| Crystal | Symmetry | System | Theory | Cell volume per atom [A^3/atom] | experiment |
|---|---|---|---|---|---|
| ordered Ba1.5Sr0.5CaMoO6 | #115 | - | r2SCAN | 14.6 | - |
| Sr2ZnN2 | #139 | - | r2SCAN | 19.0 | volume 19.24 Å³/atom (diffraction) |
| bixbyite-type iron(III) oxide | - | - | r²SCAN+U | 10.4 | Fe2O3 (R-3c): volume 10.06 Å³/atom (diffraction) |
| BaSn2 | P-3m1 | - | r2SCAN | 36.2 | volume 34.65 Å³/atom (293 K, diffraction) |
| BiInS3 | P21/m | - | r²SCAN+rVV10 | 24.8 | - |
| ZrSn4Se6 | #12 | no spin | r²SCAN+rVV10 | 29.6 | - |
| Y3CuO | #63 | no spin | r2SCAN | 20.4 | - |
| KInSe2 | I4/mcm | - | r²SCAN+rVV10 | 27.9 | KInSe2 (C2/c): volume 31.17 Å³/atom (diffraction) |